First-principles data

trigonal In6N4PAs (P3m1, No. 156) / PBE0 (remark: doubtful) / theoretical widest gap near the Fermi level 0.206 eV / theoretical gap between filled and empty levels 0.206 eV
rhombohedral SnS2 (tin disulfide) (R-3m, No. 166), Sn-site Be (site 2 of 2), sublattice concentration 1/12 / GW (G0W0@PBEsol) / theoretical widest gap near the Fermi level 1.855 eV / theoretical gap between filled and empty levels 1.855 eV; vs experiment: undoped SnS2 (2H, P-3m1): band gap = 2.2 eV (indirect)
SnSi3 (Pmmn) / r2SCAN / theoretical widest gap near the Fermi level 0.492 eV / theoretical gap between filled and empty levels 0.492 eV
Mg2C3 (C2/m), Pb substituting for Mg, 12.5% Pb / r2SCAN+rVV10+SOC / theoretical widest gap near the Fermi level 1.084 eV / theoretical gap between filled and empty levels 1.084 eV
monoclinic Tl2Hg3Se4 (C2/c, No. 15), Se-site S (site 1 of 2), sublattice concentration 1/16 / HSE06 / theoretical widest gap near the Fermi level 2.042 eV / theoretical gap between filled and empty levels 2.042 eV; vs experiment: undoped Tl2Hg3Se4 (C2/c): optical gap = 1.57 eV (at an unstated temperature)
orthorhombic SrSnS2 (Pmn21, No. 31), neutral vacant Sn site, 32 atoms/cell / HSE06 / theoretical widest gap near the Fermi level 0.734 eV / theoretical gap between filled and empty levels 0.734 eV
rhombohedral Sr3B2O6 (R-3c, No. 167), B-site Ge, sublattice concentration 1/8 / HSE06 / theoretical widest gap near the Fermi level 2.271 eV / theoretical gap between filled and empty levels 2.063 eV / net spin moment of the cell 1 μB / largest spin moment on one atom 0.116 μB
AuInTe2, neutral vacant Au site in a sheet, 32 atoms/cell / HSE12 / theoretical widest gap near the Fermi level 1.481 eV / theoretical gap between filled and empty levels 1.481 eV / net spin moment of the cell 1 μB / largest spin moment on one atom 0.334 μB
orthorhombic Cu3PS2Se2 (Pmn21, No. 31) / HSE06 / theoretical widest gap near the Fermi level 1.613 eV / theoretical gap between filled and empty levels 1.613 eV
stannite-type Cu2ZnGeTe4, Zn-site Co, sublattice concentration 1/4 / HSE06 / theoretical widest gap near the Fermi level 0.249 eV / theoretical gap between filled and empty levels 0.249 eV / net spin moment of the cell 3 μB / largest spin moment on one atom 2.454 μB
tetragonal ZnGa2S4 (zinc thiogallate) (P-42m, No. 111), S-site P, sublattice concentration 1/16 / HSE06 / theoretical widest gap near the Fermi level 1.779 eV / theoretical gap between filled and empty levels 1.779 eV / net spin moment of the cell 1 μB / largest spin moment on one atom 0.473 μB
HgI2 (mercuric iodide), freestanding sheet / BEEF-vdW / theoretical widest gap near the Fermi level 2.004 eV / theoretical gap between filled and empty levels 2.004 eV